Simulation summary

Compound & Space group & Case & experiment & Functional & Remark & Result \\
\hline
monoclinic AgAlSnTe2S2 & C2, monoclinic & - & - & MACE-MPA-0+D3(BJ) (machine-learned potential) & - & speed of sound (shear waves, polycrystal) 1.597 km/s; Θ_D (elastic) 176.5 K \\
rhombohedral Na2CaGeCl6 & R3, rhombohedral & under biaxial strain of -1.5% in the (0001) plane & - & HSE06+BSE & - & E_b^exc of the direct-exciton ground state 0.920 eV; energy of the lowest optically active exciton 4.217 eV; 589 nm refractive index with excitonic contributions included 2.013 \\
skutterudite CoSb3 & - & at p = 1 GPa & CoSb3 (skutterudite, Im-3) at ambient pressure: a = 9.036 Å (ceramic, powder X-ray diffraction), density = 7.64 g/cm³ & r2SCAN & - & lattice constant a 9.024 Å; ρ_calc 7.668 g/cm^3; mean nearest-neighbour (NN) spacing 2.519 Å; shortest Sb–neighbor distance in the first coordination shell 2.519 Å; maximum distance from Sb to its first-shell neighbors 2.519 Å; ΔV/V_0 -1.044 % \\
MgZn4SSe4 & I-4m2 & on the lattice of CdZn4SSe4 & - & HSE06 & - & mean nearest-neighbour (NN) spacing 2.467 Å; mean bond length between the Mg site and its 4 nearest neighbours 2.570 Å \\
Heusler MnCo2Ti & Fm-3m, cubic & - & - & revTPSS & doubtful: it includes the strain energy of another functional's geometry & E_f -0.3 eV atom⁻¹ \\
tetragonal HfWGe2Si2 & P4mm, tetragonal & - & - & MS-PBEl & - & D(E) averaged from about 0.2 eV below to about 0.2 eV above E_F 0.274 states/eV per atom \\
orthorhombic W3GeO8 & Immm, orthorhombic & - & - & LDA & doubtful: it includes the strain energy of another functional's geometry & mixing energy relative to GeO2 and WO2 in the P42/mnm structure 90.94 meV/atom \\
tetragonal MnIr4 & I4/m, tetragonal & - & - & HSE06 & not the ground state & D(E) averaged from about 0.4 eV below to about 0.4 eV above E_F 0.571 states/eV per atom; spin polarization P close to the Fermi level 20.68 %; highest spin magnetic moment among all atomic sites 4.100 μB \\
In2AlAs2Sb & I-4m2 & at 4.5 GPa & - & mBEEF & - & volume per atom 26 Å^3/atom \\
rhombohedral CaIrGaMg & R3m, rhombohedral & - & - & optB88-vdW & - & volume per atom 22 Å^3/atom \\
rhombohedral Zr2Rh3Si & R-3m, rhombohedral & - & - & PBEsol+SOC & - & D(E) averaged from about 0.2 eV below to about 0.2 eV above E_F 0.663 states/eV per atom \\
hexagonal AuSe2 & P63/mmc, hexagonal & - & - & PET-OMAD-S (machine-learned potential) & - & volume per atom 24 Å^3/atom \\
Rb2LiAlH6 & P-3m1 & - & - & r2SCAN & - & m_e* 0.45 m_e \\
orthorhombic SrHfO3 & Cmcm, orthorhombic & - & - & PBEsol & - & lowest q = 0 optical phonon frequency ν_opt (minus sign if imaginary) -79.14 cm^-1; average ε_∞ 4.479; directionally averaged long-wavelength refractive index 2.116 \\
orthorhombic Ag2Sc4BiAsSe4 & C222, orthorhombic & - & - & r2SCAN & - & maximum phonon frequency at Γ (simulation cell) 276.8 cm^-1; mixing energy relative to AgSc2AsSe2 and AgSc2BiSe2 in the I-4m2 structure 1.447 meV/atom \\
Ag2SiS3 & Imm2 & - & - & LDA & - & volume per atom 20 Å^3/atom \\
cubic Co7Ag & Fm-3m, cubic & - & - & MACE-MPA-0 (machine-learned potential) & - & longitudinal wave velocity of the polycrystalline aggregate 5.719 km/s; speed of sound (shear waves, polycrystal) 3.103 km/s; Θ_D (elastic) 452.2 K \\
trigonal HfZrPtSe6 & P3m1, trigonal & +1.12% [11-20]/[1-100] shear strain & - & HSEsol & - & calculated bandgap 0.5 eV \\
orthorhombic TaW2Si6 & C222, orthorhombic & - & - & MACE-MPA-0 (machine-learned potential) & - & B_0 302 GPa \\
rhombohedral CdZnGa4O8 & R3m, rhombohedral & - & - & PET-MAD-S 1.6 (machine-learned potential) & - & volume per atom 11 Å^3/atom \\
orthorhombic Cs2Ag2HfSe4 & C222, orthorhombic & - & - & rev-vdW-DF2 & - & calculated bandgap 1.7 eV \\
PdNi2Tl & P4/mmm & - & - & AM05+SOC & - & calculated bandgap 0.0 eV \\
Ba3Al4O9 & R-3m & - & - & MACE-MPA-0+D3(BJ) (machine-learned potential) & - & E_f -3.0 eV atom⁻¹ \\
tetragonal CaNiSi3 & I4mm, tetragonal & - & - & PBEsol & - & D(E) averaged from about 0.2 eV below to about 0.2 eV above E_F 0.289 states/eV per atom; VRH shear modulus G 56.01 GPa; VRH-averaged elastic modulus E 142.9 GPa; stiffness matrix element C11 157.8 GPa; stiffness matrix element C12 70.63 GPa; stiffness matrix element C13 79.08 GPa \\